{"compound": "SrBiO2I", "space_group": "Cmcm", "method": "r2SCAN+D3(BJ)", "calculated electronic band gap [eV]": 3.34}
{"compound": "ZnInGaTe4", "space_group": "I-4", "system": "Ag substitutional on Zn, 1 in 5", "method": "LDA", "calculated widest band gap in the vicinity of the Fermi level [eV]": 0.861, "calculated E_LUMO − E_HOMO [eV]": 0.000}
{"compound": "Ti3S5Se", "system": "neutral S vacancy (site 2 of 5) in a sheet, 27-atom cell, from the pure elements", "method": "PBEsol", "formation enthalpy [eV]": 2.06}
{"compound": "L10 NiMn", "space_group": "P4/mmm", "system": "(110) facet, 12.3 Å film", "method": "PBE", "net magnetization [μB/atom]": 2.18}
{"compound": "LiAsF6", "space_group": "R-3", "system": "Sn substitutional on As, 1 in 4", "method": "SCAN", "remark": "doubtful: it includes the strain energy of another functional's geometry", "substitutional energy [eV]": 1.82}
{"compound": "inverse Heusler Fe2NiSi", "system": "(110) facet, 3.9 Å film", "method": "SevenNet-l3i5 (machine-learned potential)", "surface energy γ [J m-2]": 1.51}
{"compound": "ordered InSb0.25As0.75", "space_group": "P-43m", "method": "PET-OMat-S (machine-learned potential)", "incompressibility [GPa]": 45}
{"compound": "WC-type TaN", "system": "(11-20) facet, 5.9 Å film", "method": "SevenNet-l3i5 (machine-learned potential)", "surface energy γ [J m-2]": 2.71}
{"compound": "PdIn2", "space_group": "I4/mmm", "system": "(010) facet, 5.5 Å film", "method": "r²SCAN", "work function φ [eV]": 4.26}
{"compound": "IrCo", "space_group": "C2/m", "system": "(001) surface, 17.3 Å film", "method": "PBEsol", "calculated electronic band gap [eV]": 0.00}
{"compound": "cubic Sc2O3", "space_group": "Ia-3", "method": "PBEsol", "cell parameter a [Å]": 9.788, "measured": "a = 9.845 Å (cubic)"}
{"compound": "WC-type CrC", "space_group": "P-6m2", "system": "(11-20) facet, 5.3 Å film", "method": "PBEsol", "remark": "doubtful", "work function φ [eV]": 4.35}
{"compound": "ordered Mg0.5Zn0.5O", "space_group": "P-3m1", "system": "neutral O vacancy (next to 6 Zn), 48-atom cell, from the pure elements", "method": "MACE-MPA-0+D3(BJ) (machine-learned potential)", "formation enthalpy [eV]": 4.84}
{"compound": "CdSe", "system": "(10-10)-oriented film, about 15 Å thick, with Te for the outermost Se", "method": "RPBE", "ionisation energy [eV]": 4.97}
{"compound": "ZnPbNP", "space_group": "P3m1", "system": "(11-20) facet, 5.7 Å film", "method": "PBEsol", "remark": "doubtful", "density of states within about 0.2 eV of the Fermi energy [states/eV per atom]": 0.275}
{"compound": "GaAlNP", "space_group": "P3m1", "system": "(11-20) surface, 6.9 Å film", "method": "MS2", "remark": "doubtful: it includes the strain energy of another functional's geometry", "surface energy γ [J m-2]": 0.42}
{"compound": "Nb3VN4", "space_group": "P-6m2", "method": "r²SCAN", "cell parameter a [Å]": 2.930, "cell length c [Å]": 10.94}
{"compound": "L12-ordered Fe3Pt", "system": "(111) facet, 8.5 Å film", "method": "WC", "density of states within about 0.2 eV of the Fermi energy [states/eV per atom]": 1.234, "degree of spin polarisation around EF [%]": -55.23, "maximum local spin moment [μ_B]": 2.796}
{"compound": "TaWMo2Se8", "space_group": "P-6m2", "system": "neutral antisite W on the Mo sublattice, 36-atom cell", "method": "GFN1-xTB (tight binding)", "density of states within about 0.4 eV of the Fermi energy [states/eV per atom]": 0.291}
{"compound": "Sc2Ge2Se5", "space_group": "P-3m1", "system": "isolated sheet, 1 layer", "method": "HSE06", "calculated minimum direct band gap [eV]": 1.456}
{"compound": "InGaN2", "space_group": "P3m1", "system": "(11-20) surface, 5.0 Å film", "method": "PBE+D3(BJ)", "remark": "doubtful: it includes the strain energy of another functional's geometry", "surface energy γ [J m-2]": 1.74}
{"compound": "InBi", "space_group": "F-43m", "system": "(110) facet, 12.1 Å film", "method": "PBEsol", "work function φ [eV]": 4.15}
{"compound": "ThAu2Al2", "space_group": "Cmme", "system": "Ag substituting for Au (5-fold site), 1 in 12", "method": "r²SCAN", "density of states within about 0.4 eV of the Fermi energy [states/eV per atom]": 0.377}
{"compound": "eta2-AlCu", "space_group": "C2/m", "method": "SevenNet-0 (machine-learned potential)", "mean atomic volume [Å³ per atom]": 14.0, "measured": "volume 14.03 Å³/atom (diffraction)"}